DFT results

DFT-LDA run on trigonal B₆PBi₃Sb₂ in P3m1 (remark: doubtful: the gap is so narrow that the bands may be crossed or inverted) finished: calculated smallest direct gap = 0.034 eV
mTASK run on monoclinic BaTa₂S₆ in C2/m finished: calculated smallest direct gap = 2.056 eV
r2SCAN meta-GGA run on tetragonal Na₅CuO₂Te in P4/mmm, +1.2% [100]/[001] shear strain (remark: doubtful: the cell may not be fully relaxed) finished: calculated smallest direct gap = 2.033 eV
B3LYP run on tetragonal Zn₄O₃S in I4̄2m finished: calculated smallest direct gap = 2.654 eV
DFT (PBEsol) run on orthorhombic BiNbO₄ (bismuth niobate) in Cmc2₁, +1% uniaxial strain parallel to [100] finished: calculated smallest direct gap = 2.738 eV; vs experiment: BiNbO4 (P-1): optical gap 3.36 eV (at an unstated temperature, by diffuse reflectance, on a polycrystal)
HSE06+D3 run on hexagonal WS₂ (tungsten disulfide) in P6̄m2, pressurized to 0.5 GPa finished: calculated smallest direct gap = 2.376 eV; vs experiment: WS2 (phase not stated) at ambient pressure: smallest direct gap 1.93 eV (single crystal, 5 K, exciton transition at K point, optical absorption)
sX-LDA run on Bi2Se3 in C2/m finished: calculated smallest direct gap = 0.820 eV; vs experiment: Bi2Se3 (rhombohedral, R-3m): band gap 0.3 eV (single crystal)
DFT (PBEsol) run on Cs4RbAgO2Se in P4/mmm finished: calculated smallest direct gap = 1.218 eV
DFT (PBEsol) run on tetragonal Rb₂PbF₂I₄ in I4/mmm, at the lattice parameters of Cs₂PbF₂I₄ finished: calculated smallest direct gap = 0.204 eV
HSE06 hybrid DFT run on Y2InGaAl3N7 in Cm finished: calculated smallest direct gap = 3.007 eV
HSE06+D3(BJ) run on triclinic C₄H₈N₁₀O₈ in P1̄, +1.5% (001) biaxial strain finished: calculated smallest direct gap = 3.805 eV
PBE0 run on monoclinic MgZn₂Cl₆ in C2/m, -0.75% (001) biaxial strain finished: calculated smallest direct gap = 6.816 eV
DFT-LDA run on monoclinic In₂AlTeSe₂ in Cm, (001) biaxial strain, ε∥ = -3%, ε⊥ = 0 finished: calculated smallest direct gap = 1.153 eV
DFT (PBEsol) run on trigonal ordered Cd₀.₅Zn₀.₅Te in P3m1 finished: calculated smallest direct gap = 0.715 eV
HSE06 hybrid DFT run on monoclinic Lu₂NbVO₈ in C2 finished: calculated smallest direct gap = 4.196 eV, median energy of the optical transitions = 8.923 eV
r2SCAN meta-GGA run on orthorhombic Mg₅HgSTe₅ in Pmm2 finished: calculated smallest direct gap = 1.786 eV
r2SCAN meta-GGA run on rhombohedral ordered PbS₀.₅Te₀.₅ in R3m, -1% (0001) biaxial strain finished: calculated smallest direct gap = 0.868 eV
DD-PBE0 run on rhombohedral RbKSrCr₂O₈ in R3m finished: calculated smallest direct gap = 6.286 eV
r²SCANh run on tetragonal Ge₂Sn₃ZnO₆ in P4mm finished: calculated smallest direct gap = 1.739 eV
MS2 run on cubic BaMgYTaO₆ in F4̄3m finished: calculated smallest direct gap = 3.342 eV
r2SCAN meta-GGA run on orthorhombic ordered Hg₀.₇₅Zn₀.₂₅S₀.₅Se₀.₅ in Cmm2, -3% uniaxial strain parallel to [100] (remark: doubtful: the gap is so narrow that the bands may be crossed or inverted) finished: calculated smallest direct gap = 0.024 eV
TM run on orthorhombic ZrSnTe₄ in Cmc2₁, +2.25% uniaxial strain parallel to [010] finished: calculated smallest direct gap = 0.383 eV
DFT (PBEsol) run on tetragonal ordered Mg₀.₂Zn₀.₈S₀.₂Se₀.₈ in I4̄m2 finished: calculated smallest direct gap = 1.561 eV
HSE06 hybrid DFT run on monoclinic ordered Sn₁.₅SiGe₀.₅N₄ in Cm, pressurized to 2.5 GPa finished: calculated smallest direct gap = 2.478 eV, hole mass (harmonic mean over directions) = 0.695 m_e